Compound & Symmetry & System & experimental value & Method & Remark & Result \\
\hline
monoclinic ZrY$_2$SiO$_7$ & Cm & - & - & r2SCAN+rVV10 & doubtful & directionally averaged hole effective mass (harmonic mean) 5.554 m₀ \\
ferroelectric orthorhombic HfO$_2$ & - & +1.5% (001) biaxial strain & unstrained HfO2 (P21/c): volume = 11.53 Å³/atom (diffraction) & GGA-PBEsol & - & average volume per atom 11 Å³/atom \\